Calculations on hexagonal gallium(III) phosphide with PBEsol yield a computed minimum direct energy gap of 1.199 eV. Experiment gives GaP (P63mc) a band gap of 2.19 eV (nanostructure, film, 10 K, photoluminescence excitation).

Calculations on a 2D slab of Hf$_2$SSe$_2$Te (+0.8% in-plane biaxial strain) with MACE-MPA-0 (machine-learned potential) yield a strain energy per atom of 1.137 meV/atom and an avg. in-plane σ$_{2D}$ (tension > 0) of 0.533 N/m.

Calculations on trigonal VTaNb$_2$N$_4$ (P3m1) (P3m1 ordering, 9% unlike pairs) with LDA yield a DOS near E$_F$ (about ±0.4 eV) of 0.185 states/eV per atom.

With PBE+D3(BJ), we obtain for monoclinic Se$_2$S (C2) (-3% (001) biaxial strain) (remark: doubtful) a total (electronic + ionic) dielectric constant of 20.

Calculations on CoSb6Se2 (P-62m) with PBEsol yield a mean atomic volume of 24 Å³/atom.

Calculations on SnSi2O6 (C222) with PBEsol yield a largest O–ligand distance in the first coordination shell of 1.622 Å.

Calculations on willemite-II silicon nitride with PET-OMat-S+D3(BJ) (machine-learned potential) yield a Hill shear modulus of 162.5 GPa, a modulus of elasticity (Hill average) of 403.4 GPa, an elastic constant C$_{11}$ of 398.7 GPa, an elastic constant C$_{12}$ of 190.7 GPa and an elastic constant C$_{44}$ of 219.1 GPa. In the lab, Si3N4 (P63/m) shows a shear modulus of 122 GPa (ceramic, 298 K, hot-pressed with Y2O3 sintering aid). In the lab, Si3N4 (phase not stated) shows a Young's modulus of 300 GPa (298 K).

With PBEsol, we obtain for Sc3Ga2N5 (Immm) (remark: doubtful) a one-third of the trace of the high-frequency dielectric tensor of 9.512.

Calculations on monoclinic Sc$_5$In$_2$N$_7$ (C2/m) (C2/m ordering, 38% unlike pairs) with PBE yield a conduction-band effective mass of 0.47 m_0.

Calculations on orthorhombic AlCu (Imma) with PBE yield a DOS near E$_F$ (about ±0.4 eV) of 0.339 states/eV per atom and an energy relative to the ordered R$\bar{3}$m structure of 10.18 meV/atom.

Calculations on orthorhombic ordered Ti$_{0.5}$Hf$_{0.5}$Si$_2$ (F222) with PW91 yield a mean atomic volume of 15 Å³/atom.

Calculations on rock-salt vanadium mononitride (Fm$\bar{3}$m) with PBE yield an E$_{form}$ of -1.0 eV/atom. In experiments on it, the formation enthalpy is -217 kJ/mol (298 K).

With SevenNet-0 (machine-learned potential), we obtain for Sc3C2I (P-3m1) an elastic constant C$_{44}$ of 41.18 GPa, a Poisson's ratio from the Hill-averaged bulk and shear moduli of 0.267, a polycrystalline longitudinal sound velocity of 6.151 km s⁻¹, a transverse wave speed c$_T$ in a polycrystalline solid of 3.470 km s⁻¹ and a Debye temperature Θ$_D$ from the average sound velocity of 449.4 K.

Calculations on rhombohedral YInGa$_2$O$_6$ (R32) with PBEsol yield a conduction-band effective mass of 0.25 m_0.

With PBE, we obtain for SnGeSiN4 (Pm) (remark: doubtful: it includes the strain energy of another functional's geometry) an E$_{form}$ of -0.1 eV/atom.

Calculations on orthorhombic ordered Zr$_{0.5}$Ti$_{0.5}$O$_2$ (Cmmm) (uniaxial [010] strain of +2.25%) with rigid-ion Morse (force field) yield a mean atomic volume of 12 Å³/atom.

With SCAN, we obtain for Li3Al2 (R-3m) a DOS near E$_F$ (about ±0.2 eV) of 0.185 states/eV per atom.

With MACE-MPA-0+D3(BJ) (machine-learned potential), we obtain for CaPbTi2O6 (P4/mmm) a mean atomic volume of 12 Å³/atom.

With HSE06@PBE, we obtain for ZrO2 (P42/nmc) a computed minimum direct energy gap of 6.224 eV. In the lab, ZrO2 (tetragonal, P42/nmc) shows a smallest direct gap of 5.87 eV (film, nanostructure, 5 nm layers in Al2O3 nanolaminate, Al2O3 absorption subtracted, optical transmission and reflection).

Calculations on Pb3Sc2O5F2 (I4/mmm) with SevenNet-l3i5 (machine-learned potential) yield an E$_{form}$ of -2.4 eV/atom.

With HSE06, we obtain for a 2D slab of GeSb$_2$Se$_4$ a computed minimum direct energy gap of 0.620 eV.

With SCAN, we obtain for Li2AgAlN2 (Pmn21) a conduction-band effective mass of 0.35 m_0.

With LDA, we obtain for trigonal As$_2$AlB$_3$N$_6$ (P3m1) a DOS near E$_F$ (about ±0.4 eV) of 0.189 states/eV per atom.

With r²SCAN, we obtain for tetragonal CaMnO$_2$ (I4$_1$/amd) a magnetic moment per atom of 0.0 μB/atom.

Calculations on tetragonal PbSiGe$_2$ (P$\bar{4}$m2) (applied [100]–[001] shear of +3%) with PET-MAD-S 1.6 (machine-learned potential) yield a strain energy per atom of 2.776 meV/atom and a τ of 1.108 GPa.

Calculations on SnSiO4 (C2221) (-1% biaxial strain in the (001) plane) with PBEsol yield a mean atomic volume of 16 Å³/atom.

With rSCAN, we obtain for rhombohedral In$_3$Al$_2$As$_4$Bi (R3m) (remark: doubtful: it includes the strain energy of another functional's geometry) an E$_{form}$ of -0.3 eV/atom.

With r²SCAN, we obtain for Ti3Nb2Cr3N8 (Pm) a magnetic moment per atom of 0.4 μB/atom.

Calculations on rhombohedral HfTa$_2$WC$_4$ (R3m) (-3% biaxial strain parallel to (0001), zero out-of-plane strain) with PBEsol yield a DOS near E$_F$ (about ±0.4 eV) of 0.288 states/eV per atom, a strain energy per atom of 53.43 meV/atom and an average in-plane stress (tensile positive) of -27.21 GPa.

Calculations on normal spinel magnesium aluminum oxide with HSE06@PBE yield a computed VBM–CBM gap of 7.1 eV.

With LDA, we obtain for NbSSe (P3m1) an E$_{form}$ of -1.2 eV/atom.

With LDA, we obtain for hexagonal boron nitride (+2% biaxial strain parallel to (0001), zero out-of-plane strain) a strain energy per atom of 23.37 meV/atom and an average in-plane stress (tensile positive) of 20.65 GPa.